DFT results

IrBa2O6 in Fm-3m, cubic; optB86b-vdW; calculated VBM–CBM gap: 0.00 eV
SnBa3O5 in P-43m, cubic, on the lattice of Ba3GeO5; MACE-MPA-0 (machine-learned potential); longitudinal sound speed in the polycrystalline material: 4.516 km s⁻¹; polycrystalline shear wave velocity: 1.876 km s⁻¹; Debye temperature (elastic): 232.8 K
ZnMnF4 in P2_12_12, orthorhombic; HSE06; calculated VBM–CBM gap: 3.89 eV
Co4Pd3 in C2/m, spins ferromagnetic; r2SCAN (remark: doubtful: it includes the strain energy of another functional's geometry); E_form: 0.03 eV per atom
SrB2PbO6 in R-3, rhombohedral, +1.5% biaxial strain in the (0001) plane; r2SCAN; calculated direct gap Eg,dir: 3.027 eV
C2H6Cl5TaTe in Cmc2_1, orthorhombic; HSE06+D3; calculated VBM–CBM gap: 2.81 eV
D03 Fe3Ga in Fm-3m; r2SCAN (remark: doubtful); volume per atom: 12.3 Å^3/atom; vs lab value: Fe3Ga (Pm-3m): volume = 12.45 Å³/atom (diffraction)
VZrI6 in P-31m, trigonal; LDA (remark: doubtful: it includes the strain energy of another functional's geometry); E_form: -1.10 eV per atom
PbNb5 in Cmmm, orthorhombic, +0.5% biaxial strain in the (010) plane; PBEsol; volume per atom: 18.5 Å^3/atom
AuEu in Cmcm, orthorhombic, -0.8% biaxial strain in the (001) plane; PET-OMat-S (machine-learned potential); strain energy: 0.574 meV per atom; average in-plane stress (σxx + σyy)/2 (tensile > 0): -0.419 GPa
ordered SnS1.5Se0.5 in P-1, triclinic; rev-vdW-DF2 (remark: doubtful: it relaxed to a cell whose proportions differ from the given one's by over 8%); volume per atom: 23.9 Å^3/atom
C9H11ClN2O in P-1, triclinic, at 1.5 GPa; HSE06+D3 (remark: doubtful: the cell may not be fully relaxed); electron effective mass: 4.51 m_0
CdMgS2 in I-42d, on the lattice of PbMgS2; HSE06; electron effective mass: 0.22 m_0
Cs2SiH6 in Fm-3m, cubic, +1% uniaxial strain along [001]; GAM; volume per atom: 18.4 Å^3/atom
Pb6SSe4Te in P3m1, trigonal, +1.2% biaxial strain in the (0001) plane; HSE06; strain along the (0001) plane normal: -1.213 %
Rh2Mg3 in P-3m1; optPBE-vdW; DOS near EF (about ±0.2 eV): 0.370 states/eV per atom
Zn3BeTeS3 in Ima2, orthorhombic; r²SCAN0; onset energy of strong light absorption (abs. coeff. 10/μm): 5.021 eV; R at 589 nm: 16.23 %; n(589 nm): 2.349; k at 589 nm: 0.000; n(193 nm): 3.357; k at 193 nm: 1.040
Ga5H9 in I4mm, tetragonal; r²SCAN+D4; volume per atom: 16.0 Å^3/atom
carbon dioxide in Pbcn, orthorhombic; HSE06 (remark: doubtful: it includes the strain energy of another functional's geometry); ΔE relative to Cmce: 2.47 meV per atom
BaCoZn3 in Pm-3m; AM05; calculated VBM–CBM gap: 0.00 eV
wurtzite-stannite CZGeS in Pmn2_1, orthorhombic, -1.6% uniaxial strain along [010]; HSEsol; calculated direct gap Eg,dir: 1.750 eV; vs lab value: unstrained Cu2ZnGeS4 (Pmn21): smallest direct gap = 2.38 eV (300 K, electrolyte electroreflectance)
PdNi7 in P-6m2; BEEF-vdW; DOS near EF (about ±0.2 eV): 1.987 states/eV per atom; spin polarization near the Fermi level: -83.95 %; largest local spin magnetic moment μ_spin: 0.664 μ_B
Al7Ni3Pt2Co2 in P4/mmm, tetragonal, -2% biaxial strain in the (001) plane; HSE06; volume per atom: 12.1 Å^3/atom
CsCuF6 in R-3; r²SCAN+D3(BJ) (remark: doubtful: it includes the strain energy of another functional's geometry); E_form: -1.58 eV per atom
CoRb3H6 in Fm-3m, cubic, -1.2% biaxial strain in the (111) plane; PBEsol; median energy of optical transitions: 6.278 eV; strain energy: 0.820 meV per atom; average in-plane stress (σxx + σyy)/2 (tensile > 0): -0.596 GPa
Co4N3 in I4/mmm, tetragonal; PBEsol; volume per atom: 8.1 Å^3/atom
CrRaS2 in P4/nmm, tetragonal; LDA; DOS near EF (about ±0.2 eV): 0.215 states/eV per atom; spin polarization near the Fermi level: 23.70 %; shear modulus (VRH average): 32.18 GPa; Young's modulus E in the Hill approximation: 82.06 GPa; stiffness matrix element C11: 122.0 GPa; stiffness matrix element C12: 58.09 GPa
Ru2CoSi in F-43m; optPBE-vdW; E_form: 0.08 eV per atom
WPt3 in P4/mmm; BEEF-vdW; DOS near EF (about ±0.2 eV): 0.786 states/eV per atom; average band velocity magnitude at EF: 5.064 10⁵ m/s
HfZrTiSe6 in P312, +1% biaxial strain in the (0001) plane; rev-vdW-DF2; DOS near EF (about ±0.2 eV): 0.151 states/eV per atom; strain energy: 1.627 meV per atom; average in-plane stress (σxx + σyy)/2 (tensile > 0): 1.209 GPa
NiCo in C2/m, monoclinic; PET-OMat-S (machine-learned potential); ΔE relative to P4/nmm: 8.38 meV per atom
Pb4SrTe5 in R-3m; SCAN; calculated VBM–CBM gap: 1.19 eV